w-BN [P63mc]
functional: r2SCAN+rVV10
volume: 5.9 Å³/atom
observed: BN (F-43m): volume 5.91 Å³/atom (diffraction)

HfTa3N6(30-1) slab [P2_1/m]
functional: r²SCAN
surface energy: 1.09 J/m2

Im-3m Fe(110) on P63mc AlN(10-10)
functional: r2SCAN+rVV10
remark: this method failed a lab check: work of separation
work of separation: 2.75 J/m²

rhombohedral RbLuSe2(11-20)/monoclinic ZrO2(110) heterojunction
functional: r2SCAN+rVV10 with HSE06 band edges
valence offset (film less substrate): 2.61 eV
conduction offset (film less substrate): 0.0584 eV

A15 W3Si [Pm-3n]
functional: r²SCAN
calculated band gap: 0.00 eV
observed: band gap 0 eV (A15, a metal, no gap)

TaNiAl [Cmcm]
functional: r²SCAN
volume: 13.8 Å³/atom

bcc W(110)/hexagonal Re(10-10)
functional: r2SCAN+rVV10
work of separation: 5.92 J/m²
shortest distance across: 2.46 Å
contact potential: 0.237 eV

Imma MgB7(011) on F-43m CdSe(110)
functional: r2SCAN+rVV10 with HSE06 band edges
valence offset (film less substrate): 1.08 eV
conduction offset (film less substrate): 1.85 eV